Computed values

At the LAK level, rhombohedral InSbGeSe4 in #160 shows a calculated band gap of 0.86 eV.
According to GGA-PBEsol, tetragonal magnesium silicon nitride in #122 (constrained to the CdSiN2 lattice) has a calculated band gap of 3.30 eV. Experimentally, unstrained MgSiN2 (Pna21) has a band gap of 5.6 eV (X-ray emission and absorption).
According to HSE12s, orthorhombic TaMo3 in #71 has a calculated band gap of 0.00 eV.
At the DFT-LDA level, InSnSe3 in P-31m shows a calculated band gap of 0.00 eV.
At the r²SCAN level, tetragonal ScTaP2 in #123 shows a calculated band gap of 0.00 eV.
At the DD-r²SCANH level, trigonal BaSr2ZnSi2O8 in #164 (biaxial ε∥ = -0.75%, (11-20) plane) shows a calculated band gap of 8.11 eV.
According to optB88-vdW, tetragonal MgZnO2 in #129 (under 1.5 GPa) has a calculated band gap of 2.11 eV. In experiments on MgZnO2 (alloy, P63mc), the band gap is 4.5 eV (film).
At the HSE level, BaAu2SiTe3Se in Cm (on the lattice of BaAg2SiTe3Se) (remark: doubtful) shows a calculated band gap of 0.40 eV.